formula & space group & case & method & remark & mean atomic volume [Å³ per atom] & measured \\
\hline
Sc6TeO12 & No. 148 & - & HISS & - & 11.2 & - \\
CuPdAu7 & P312 & - & DFT (LDA) & - & 16.0 & - \\
PdAu2Cu9 & No. 164 & - & optPBE-vdW & - & 13.5 & - \\
pyrargyrite Ag3SbS3 & - & - & DFT (r2SCAN) & - & 22.8 & volume 21.91 Å³/atom (diffraction) \\
Y3PtNi2 & P4/mmm & - & hybrid DFT (HSE06) & - & 19.9 & - \\
MgLa2SiO6 & No. 148 & - & DFT-PBEsol & - & 10.9 & - \\
AlB2-type MgB2 & No. 191 & - & optB88-vdW & - & 9.6 & volume 9.68 Å³/atom (diffraction) \\
Fe4PdPt3 & No. 21 & - & SevenNet-l3i5 (machine-learned potential) & - & 13.8 & - \\
stannite Cu2MnSnS4 & No. 121 & +1% biaxial strain parallel to (110) & hybrid DFT (HSE06) & - & 21.1 & - \\
cubic double perovskite Sr2AlNbO6 & - & +0.8% [110] uniaxial strain & r2SCAN+D3(BJ)-ATM & - & 11.8 & - \\
B4P3Sb & No. 156 & - & DFT-PBEsol & - & 13.0 & - \\
ScAg3As2O8 & No. 12 & +3% [010] uniaxial strain & r2SCAN+D3(BJ)-ATM+SOC & - & 13.4 & - \\
ordered Ti0.5Zr0.5NbSi & No. 107 & - & MACE-MPA-0 (machine-learned potential) & - & 17.4 & - \\
WNi2 & No. 63 & - & DFT (r2SCAN) & - & 12.1 & - \\
SeO2 & No. 26 & +3% [010] uniaxial strain & HSE06+D3 & - & 15.0 & unstrained SeO2 (P42/mbc): volume 14.65 Å³/atom (173 K, diffraction) \\
hexagonal ZnSe & - & -4.5% biaxial strain parallel to (10-10) & PBEsol+D3(BJ) & - & 20.6 & unstrained ZnSe (P63mc): volume 22.39 Å³/atom (diffraction) \\
GaAl3AsSb3 & Amm2 & at 4 GPa & rev-vdW-DF2 & - & 26.7 & - \\
PbCdSTe & No. 160 & - & DFT-PBEsol & - & 31.3 & - \\
Al5C3N & No. 186 & +0.5% [11-20] uniaxial strain & DFT-PBEsol & - & 11.3 & unstrained Al5C3N (P63mc): volume 11.22 Å³/atom (diffraction) \\
ScW2B4 & No. 71 & - & DFT-PBEsol & - & 9.9 & - \\
α-PbO2 & Pbcn & +1% uniaxial strain along [100] & DFT (LDA) & - & 13.3 & unstrained PbO2 (Pbcn): volume 13.49 Å³/atom (diffraction) \\
AgCs2GaF6 & No. 164 & - & PET-MAD-S 1.6 (machine-learned potential) & - & 20.1 & - \\
BaMgZrSe4 & No. 125 & +0.8% biaxial strain parallel to (001) & hybrid DFT (HSE06) & - & 33.1 & - \\
Ta2Co & No. 140 & -1% biaxial strain parallel to (110) & hybrid DFT (HSE06) & - & 15.1 & unstrained Ta2Co (I4/mcm): volume 15.49 Å³/atom (diffraction) \\
CdAlSbSe & No. 160 & - & PBEsol+D3(BJ) & - & 27.5 & - \\
InGa5Sb6 & No. 146 & +2% biaxial strain parallel to (0001) & PBEsol+D3 & - & 29.9 & - \\
Pt2Ge2TeS & P21 & - & PET-OMAD-S (machine-learned potential) & - & 18.8 & - \\
Lu8Si5C & No. 82 & - & HSE12 & - & 21.6 & - \\
Mn2RhIn & F-43m & - & DFT (r2SCAN) & not the ground state & 15.9 & - \\
Sr2Ir2AlSi & No. 99 & - & SCAN & - & 23.3 & - \\
Li2PdAl & F-43m & - & DFT (r2SCAN) & - & 14.0 & volume 13.72 Å³/atom (diffraction) \\
Li2Cu3Ni3 & No. 69 & - & hybrid DFT (HSE06) & - & 11.3 & - \\